Simulation summary

Task: estimate the r2SCAN result for CuAgC [P63/mmc].
Answer: E_form 0.3 eV atom⁻¹

Q: What does r2SCAN give for Cu11Zn13 [Pmm2, no. 25] (spin-unpolarized)?
A: The mean atomic volume is 13 Å³/atom.

Q: What does r2SCAN+rVV10 give for TaFeRuAl [F-43m, no. 216]?
A: The total magnetic moment per atom is 0.0 Bohr magnetons per atom.

Q: What does r2SCAN+rVV10 give for Zr2WO7 [I4/mcm, no. 140]?
A: The E_form is -3.0 eV atom⁻¹.

Q: What does r2SCAN+rVV10 give for Co5SiP2 [P4/nmm, no. 129]?
A: The theoretical density is 7.36 g cm⁻³, the decomposition energy (negative if stable) is 50 meV/atom, the cohesive energy is 5.03 eV atom⁻¹ and the DOS at the Fermi level is 0.42 per eV per atom.

Task: estimate the r2SCAN result for LaY2H6 [P-62m, no. 189].
Answer: mean atomic volume 12 Å³/atom

Q: What does HSE06 give for K2SnO3 [Pnma, no. 62]?
A: The mean atomic volume is 18 Å³/atom.
In experiments on it, the volume is 17.66 Å³/atom (diffraction).

Q: What does HSE06 with spin-orbit coupling give for K2HgSn [P63/mmc]?
A: The HSE06 direct–fundamental gap difference including SOC is 0.12 eV, the Eg(HSE06) − Eg(HSE06+SOC) is -0.37 eV and the non-SOC HSE06 bandgap is 0.00 eV.

Task: estimate the r2SCAN+rVV10 result for XeBr2 [Imma, no. 74].
Answer: E_form 0.0 eV atom⁻¹

Task: estimate the r2SCAN result for full-Heusler Co2FeIn.
Answer: maximum local moment m_max 3.06 μB, spontaneous magnetization 1.22 T, magnitude of the spin polarisation of the Fermi-level density of states 44 % and energy of the lowest non-ferromagnetic order relative to the ferromagnetic state 108 meV per magnetic atom

Q: What does r2SCAN+U give for NaCuNi3O8 [R-3m, no. 166]?
A: The total magnetic moment per atom is 0.0 Bohr magnetons per atom.

Task: estimate the r2SCAN result for GeTaO4 [C2/m, no. 12].
Answer: mean atomic volume 15 Å³/atom

Task: estimate the r2SCAN+U result for Li4Pb3Ni3Nb2O16 [Cm, no. 8] (remark: the magnetic order is undecided).
Answer: maximum local moment m_max 1.67 μB, spontaneous magnetization 0.07 T and energy of the lowest non-ferromagnetic order relative to the ferromagnetic state -1 meV per magnetic atom

Q: What does r2SCAN give for the (101) surface of LiBe4H4(BH4)5 [I-4]?
A: The surface energy per unit area is 0.0 J/m2.

Task: estimate the HSE06 result for Be2Al6O11 [P-1, no. 2].
Answer: computed smallest direct band-gap energy Eg,dir 7.95 eV

Task: estimate the r2SCAN result for CdGa6GeAs8 [P-42m, no. 111].
Answer: G 42 GPa and Young's modulus (Y) 106 GPa